Computed values

| Formula | Space group | Case | Functional | Remark | Result | observed |
|---|---|---|---|---|---|---|
| Se8 Sn2 Ta1 Zr1 | P2/m, #10 | neutral Se monovacancy (next to 2 Sn and 1 Ta), 36-atom cell | rev-vdW-DF2 | - | N(E) within ~0.4 eV of E<sub>F</sub> 0.218 states/eV per atom | - |
| Mo1 N5 Ta2 W2 | P-6m2, #187 | neutral N monovacancy (next to 3 Mo and 3 W), 40-atom cell | DFT-r2SCAN | - | mean outward NN displacement Δr around the defect -0.039 angstrom; maximum host-atom displacement 0.138 angstrom | - |
| RaPo3 | P4/mbm | (100) surface, 4.1 Å film | r2SCAN+SOC | doubtful: it includes the strain energy of another functional's geometry | surface energy 0.33 J/m2 | - |
| O7 Sn2 Sr3 | Cmcm, #63 | Au-on-Sn substitution, 1 in 4 | DD-PBE0 | doubtful: the cell's symmetry or starting geometry may have kept it from a lower structure | computed width of the largest electronic gap close to E<sub>F</sub> 1.272 eV; computed energy gap between occupied and unoccupied states 0.000 eV | - |
| Nb1 Se7 Te1 W3 | P3m1, #156 | Bi-on-W substitution (site 1 of 3), 1 in 9 | r2SCAN+D3(BJ) | - | unit-cell parameter a 3.439 angstrom; lattice parameter c 26.01 angstrom; doped-site bond distance d<sub>avg</sub>, averaged over the 6 nearest neighbours 2.826 angstrom; relative change in volume per atom 3.755 % | - |
| Pd4In3Al | P4/mmm | Mg substituting for In (next to 1 Al, 5 In and 8 Pd), 1 in 12 | HSEsol | - | N(E) within ~0.4 eV of E<sub>F</sub> 0.236 states/eV per atom | - |
| Zr3Ta3NiGe2 | P-62m | - | PET-OMat-S (machine-learned potential) | - | shear modulus (VRH average) 71.41 GPa; modulus of elasticity (Hill average) 185.6 GPa; elastic constant C<sub>11</sub> 254.0 GPa; elastic constant C<sub>12</sub> 99.88 GPa; elastic constant C<sub>13</sub> 114.1 GPa; elastic constant C<sub>33</sub> 225.2 GPa | - |
| La1 Pt1 Si1 | Fdd2, #43 | - | DFT-r2SCAN | - | mean atomic volume 22.2 A^3/atom | - |
| Ag1 Ge1 Yb1 | P-62m, #189 | - | DFT-HSE06 | - | N(E) within ~0.4 eV of E<sub>F</sub> 0.602 states/eV per atom | - |
| θ-Al<sub>2</sub>Cu | I4/mcm, #140 | Sb-on-Al substitution, 3.12% Sb | r2SCAN+SOC | - | N(E) within ~0.4 eV of E<sub>F</sub> 0.291 states/eV per atom | - |
| Ag7 Au1 Hf1 | Imm2, #44 | - | DFT-r2SCAN | - | Ag–neighbour distance averaged over the 12 closest atoms 2.930 angstrom | - |
| α-Zn<sub>3</sub>P<sub>2</sub> | - | W-on-Zn substitution (site 1 of 3), 1 in 24 | DFT-HSE06 | doubtful: it includes the strain energy of another functional's geometry | energy of substitution 3.06 eV | - |
| As2 Se1 Te1 Ti1 Zr1 | Imm2, #44 | - | DFT (LDA) | doubtful: it includes the strain energy of another functional's geometry | E<sub>mix</sub> (ref. ZrTiAs<sub>2</sub>Te<sub>2</sub> and ZrTiAs<sub>2</sub>Se<sub>2</sub>, both Imm2) 27.70 meV atom⁻¹ | - |
| Np1 O5 Se1 | P2<sub>1</sub>/m, #11 | 2D sheet, 1 layer | rVV10 | doubtful: the cells may be in different spin or electronic states, so their differences needn't come from the stated change | computed energy gap 0.23 eV | - |
| (0001) Ir2 Pt1 surface | P-3m1, #164 | 13.4 Å film | r2SCAN+SOC | - | computed energy gap 0.00 eV | - |
| Sr2SnO4 | P42/ncm | W substituting for Sn, 1 in 4 | DFT-HSE06 | - | computed width of the largest electronic gap close to E<sub>F</sub> 2.896 eV; computed energy gap between occupied and unoccupied states 1.055 eV; net magnetic moment of the simulation cell (spin only) 2 μ_B; maximum spin magnetic moment on a single atom 1.049 μ_B | undoped Sr2SnO4 (Cmce): optical gap 4.6 eV (roughly, at an unstated temperature, by optical absorption) |
| Cd2 Hg1 S3 | P3m1, #156 | neutral Cd monovacancy (site 2 of 2), 24-atom cell | LAK | doubtful: the moment doesn't fit the electron count, so bands are partly filled on this k-mesh | net magnetic moment of the simulation cell (spin only) 1.444 μ_B; maximum spin magnetic moment on a single atom 0.210 μ_B | - |
| (001) Nb1 Ni4 P2 surface | P4<sub>2</sub>/mnm, #136 | 3.5 Å film | SOGGA | - | workfunction 4.73 eV | - |
| Co2 Fe3 Ni5 | P3m1, #156 | - | DFT-r2SCAN | doubtful: it includes the strain energy of another functional's geometry | formation energy from the elements 0.03 eV atom⁻¹ | - |
| Ga1 Ir2 Zn1 | Fm-3m, #225 | - | optB86b-vdW | doubtful | N(E) within ~0.4 eV of E<sub>F</sub> 0.314 states/eV per atom | - |
| Ca2 Cd1 O3 | P-3m1, #164 | - | DFT-HSE06 | - | unit-cell parameter a 3.393 angstrom; lattice parameter c 8.183 angstrom; ρ 4.896 g/cc; nearest-neighbor distance averaged over all atoms 2.380 angstrom; shortest interatomic distance d<sub>min</sub> 2.373 angstrom | - |
| (100) Co2 Sn1 U2 surface | P4/mbm, #127 | 10.8 Å film | DFT (LDA) | - | workfunction 3.50 eV | - |
| Mg2 N3 Ta1 | C2/m, #12 | Mo-on-Ta substitution, 1 in 6 | TM | - | net magnetic moment of the simulation cell (spin only) 1 μ_B | - |
| cubic SrTiO3 | Pm-3m | La substituting for Sr, 1 in 8 | DFT-PBEsol | doubtful | energy of substitution -1.18 eV | - |